PBE gives CsCl-type rubidium bromide (uniaxial [110] strain of +2.25%, laterally clamped) a lowest zone-center optical phonon frequency (negative if imaginary) of 51.77 1/cm.
r2SCAN gives monoclinic Pd3In2Bi2 [C2/m] (using the Ni3In2Bi2 cell parameters) a N(E) within ~0.2 eV of EF of 0.366 states/eV per atom.
r2SCAN gives rhombohedral ordered SnS1.25Se0.75 [R3m] (uniaxial strain ε = -2.25% along [1-100]) a unit-cell parameter a of 7.381 Å, a c-axis length of 18.58 Å, a crystal density of 4.881 g/cc, a mean distance to the closest neighbouring atom of 2.597 Å, a min. Sn–1NN distance of 2.555 Å and a largest Sn–ligand distance in the first coordination shell of 2.712 Å.
MACE-MPA-0 (machine-learned potential) gives tetragonal SrMnOsO4 [I4mm] (remark: without LO-TO splitting) a highest Γ-point phonon frequency of 814 1/cm.
PBE predicts that Li6TeO6 [R-3] (+3.6% biaxial strain in the (0001) plane, other dimensions held) (remark: doubtful) has a hole eff. mass (directional harmonic avg.) of 6.364 m0 and an E_strain of 13.03 meV atom⁻¹.
LDA gives vacancy-ordered double perovskite cesium hexachlorotellurate (uniaxial [110] strain of -1.5%, laterally clamped) (remark: doubtful) a hole eff. mass (directional harmonic avg.) of 1.517 m0.
LDA predicts that tetragonal KMnP [P4/nmm] (at a pressure of 2 GPa) (remark: not the ground state) has a N(E) within ~0.2 eV of EF of 0.786 states/eV per atom, a degree of spin polarisation around EF of -33.72 % and a maximum site-projected spin moment of 1.571 Bohr magnetons. Experiment gives KMnP (P4/nmm) at ambient pressure an ordered moment of 3.96 μB (powder, for Mn, 12 K, neutron diffraction).
PBE gives Sr2TiNbO6 [P4/mmm] (+0.8% biaxial strain in the (100) plane) a calculated band gap of 0.0 eV.
PBEsol+D3(BJ) gives rhombohedral Be3HgS2Te2 [R3m] a volume of 20 Å3/atom.
PBEsol predicts that Ga4InN5 [R-3m] (remark: doubtful) has a low-frequency dielectric constant of 64.
LDA predicts that SnF2Br2 [Cmmm] (-1.2% biaxial strain in the (010) plane) has a calculated band gap of 1.0 eV.
PBEsol predicts that cubic perovskite cesium tin tribromide (+2.4% biaxial strain parallel to (001)) (remark: doubtful) has an E_strain of 7.157 meV atom⁻¹.